- trigonal ordered In₀.₅Ga₀.₃₇₅Al₀.₁₂₅N (space group P3m1, trigonal), -0.5% equibiaxial strain in (112̄0): DFT (PBEsol) strain energy per atom 0.640 meV/atom, mean biaxial stress (tension positive) -1.443 GPa
- NbAl (space group P-6m2): DFT (PBEsol) volume per atom 16.9 Å³ per atom
- monoclinic hafnium molybdenum tin sulfide HfMo₂SnS₈ (space group C2/m, monoclinic): DFT (PBEsol) electronic density of states near the Fermi level (within about 0.4 eV) 0.505 states/eV per atom
- trigonal HfSSe (space group P3m1, trigonal): PBE+D3(BJ) compression modulus 38 GPa
- orthorhombic scandium cobalt carbide Sc₃CoC₄ (space group Immm, orthorhombic), +1% equibiaxial strain in (001): DFT (PBE) lattice parameter a 3.461 angstrom, cell length b 4.381 angstrom, lattice parameter c 11.89 angstrom, density 4.454 g/cm3, average nearest-neighbour interatomic distance 1.875 angstrom, shortest Co–X distance (X in the first shell) 2.073 angstrom [experimental value: Sc3CoC4 (Immm): a = 3.393, b = 4.369, c = 11.985 Å (293 K, diffraction, on the paper's own axes)]
- cubic intermetallic TaCd₃ (space group Pm3̄m, cubic), -0.5% equibiaxial strain in (001): DFT (PBEsol) electronic density of states near the Fermi level (within about 0.2 eV) 0.349 states/eV per atom, Fermi-surface average of vF 5.493 10⁵ m/s, strain energy per atom 0.589 meV/atom, mean biaxial stress (tension positive) -0.897 GPa
- diamond cubic Sn: DFT (r2SCAN) volume per atom 35.4 Å³ per atom [experimental value: volume = 34.19 Å³/atom (diffraction)]
- Ga2InC2 (space group I4/mmm): DFT (PBEsol) lowest Γ-point phonon frequency excluding acoustic modes (imaginary reported as negative) 36.35 cm^-1
- perovskite LaInO₃, +1% equibiaxial strain in (001): DFT (PBE) volume per atom 14.6 Å³ per atom [experimental value: unstrained LaInO3 (Pnma): volume = 13.97 Å³/atom (295 K, diffraction)]
- PbMgSeTe (space group R3m): HSE06@PBE calculated E_gap 1.92 eV
- SrPbHf2O6 (space group P4/mmm): DFT (PBE) (remark: doubtful) me* 0.82 m0
- ZrMoTe4 (space group P2/m): rVV10 formation energy from the elements -0.38 eV atom⁻¹
- monoclinic scandium tantalum oxide ScTaO₄ (space group Pc, monoclinic): SevenNet-l3i5 (machine-learned potential) (remark: without LO-TO splitting) top zone-centre optical mode 776 cm^-1
- trigonal GeSi₅ (space group P3m1, trigonal): DFT (PBEsol) isotropic shear modulus μ (Hill approximation) 60.41 GPa, Hill Young's modulus EH 148.0 GPa, C11 178.1 GPa, C12 50.37 GPa, C13 40.98 GPa
- orthorhombic intermetallic VMnNi₆ (space group Pmm2, orthorhombic), strained +1.5% in shear between [010] and [100]: DFT (PBEsol) average nearest-neighbour interatomic distance 2.448 angstrom, shortest Ni–X distance (X in the first shell) 2.443 angstrom, distance from nickel to the furthest atom in its first coordination sphere 2.514 angstrom
- Ca2TiZrO6 (space group P4/mmm): DFT (r2SCAN) volume per atom 12.7 Å³ per atom
- B20 CoSi (space group P2₁3, cubic), -3% (001) biaxial strain, out-of-plane dimension fixed: WC calculated E_gap 0.00 eV
- orthorhombic ordered In₀.₈Ga₀.₂P (space group Imm2, orthorhombic), [001] axis strained uniaxially by -2.4%: HSE06@PBE calculated Eg^dir 1.383 eV [experimental value: unstrained In0.8Ga0.2P (alloy, F-43m): band gap = 1.54 eV (single crystal, 300 K, direct, absorption)]
- cubic ordered In₀.₂₅Ga₀.₇₅As (space group P4̄3m, cubic): r²SCAN+D4 volume per atom 23.8 Å³ per atom
- Mg3Zn3Al4N8 (space group C2): DFT (r2SCAN) (remark: doubtful) harmonic mean of the directional hole effective masses 1.162 m0
- Sr2TiNbO6 (space group P4/mmm), -1% biaxial strain in the (001) plane: PET-OMat-S (machine-learned potential) strain energy per atom 2.966 meV/atom, mean biaxial stress (tension positive) -3.749 GPa
- rhombohedral Ga₂PI (space group R3m, rhombohedral): rev-vdW-DF2 calculated E_gap 0.50 eV
- CsCl-type NiMn: DFT (PBEsol) net magnetization 2.16 μB/atom
- Mn3Fe5 (space group Cmm2): DFT (PBEsol) calculated E_gap 0.00 eV
- hexagonal gallium vanadium nitride Ga₃V₃N₈ (space group P6̄, hexagonal), [112̄0] axis strained uniaxially by -0.8%: DFT (r2SCAN) strain energy per atom 0.315 meV/atom, uniaxial stress (tension positive) -0.973 GPa
- tetragonal strontium hafnium ruthenium oxide Sr₂HfRuO₆ (space group P4/mcc, tetragonal), +1.2% equibiaxial strain in (001): DFT (PBE) volume per atom 13.4 Å³ per atom
- orthorhombic ordered BaZr₀.₅Ti₀.₅O₃ (space group Pmm2, orthorhombic): DFT (PBE) (remark: doubtful: it includes the strain energy of another functional's geometry) formation energy from the elements -3.16 eV atom⁻¹
- tetragonal Cu₂ZnSiSe₄ (space group I4̄, tetragonal): DFT (LDA) calculated Eg^dir 0.715 eV [experimental value: Cu2ZnSiSe4 (wurtz-stannite, Pmn21): smallest direct gap = 2.35 eV (300 K)]
- hexagonal intermetallic NbMoCo₆ (space group P6̄m2, hexagonal): DFT (PBE) volume per atom 11.7 Å³ per atom
- ordered W₀.₅Mo₀.₅STe, nanosheet: vdW-DF-cx formation energy from the elements -0.42 eV atom⁻¹
- ordered Sn₃Mg₀.₅Zn₀.₅O₄, nanosheet, +4% equibiaxial in-plane strain: DFT (PBEsol) (remark: doubtful) ionization energy 4.75 eV
- HfTiZr2Te8, sheet: DFT (PBE) average nearest-neighbour interatomic distance 2.852 angstrom, out-of-plane distance between the outermost atoms 3.643 angstrom, lattice parameter a 7.838 angstrom, cell length b 13.58 angstrom, average of the 6 shortest interatomic distances from the Ti site 2.821 angstrom